Calculated properties

compound & symmetry & system & experiment & theory & remark & result \\
\hline
AgCu2GaS4(110) surface & Pmn2_1, No. 31 & film 9.7 angstroms in thickness & - & GGA-PBEsol & - & γ_surf 0.4 J/m^2 \\
BaSrW2O8 & I-4m2 & neutral O vacancy (site 1 of 2), 36-atom cell & - & HSE & - & average outward displacement of the defect's nearest neighbors 0.358 Å; maximum host-atom displacement 0.372 Å \\
TiCo & Cmcm & - & TiCo (Pm-3m): formation enthalpy -82.6 kJ/mol (298 K, direct synthesis calorimetry) & mBEEF & doubtful: it includes the strain energy of another functional's geometry & ΔH_f -0.4 eV atom⁻¹ \\
SrMg5In2 & Immm, No. 71 & Al-for-In substitution (Al_In), 1 out of 6 & - & r²SCAN & - & unit-cell parameter a 4.570 Å; b-axis lattice constant 8.495 Å; lattice constant c 10.89 Å; average of the 7 shortest interatomic distances from the doping site 2.894 Å; relative variation of the volume per atom -0.939 % \\
Zr4ZnO2 & P2_1/m, No. 11 & neutral interstitial Zn (Zn_i), periodic cell with 28 atoms & - & r²SCAN & - & electronic density of states near the Fermi level (within about 0.4 eV) 0.492 states/eV per atom \\
Cu2In3Ga & P-4m2, No. 115 & neutral In vacancy defect (Vac_In) (site 2 of 3), periodic cell with 24 atoms & - & HISS & - & electronic density of states near the Fermi level (within about 0.4 eV) 0.306 states/eV per atom \\
Ba2IrO4 & I4/mmm, No. 139 & neutral Ir vacancy defect (Vac_Ir), periodic cell with 35 atoms & - & vdW-DF-cx & - & electronic density of states near the Fermi level (within about 0.4 eV) 0.588 states/eV per atom \\
Sr2Mg6Sn3(10-10) surface & P-62m, No. 189 & film 14.9 angstroms in thickness & - & vdW-DF2 & - & electronic density of states near the Fermi level (within about 0.2 eV) 0.338 states/eV per atom \\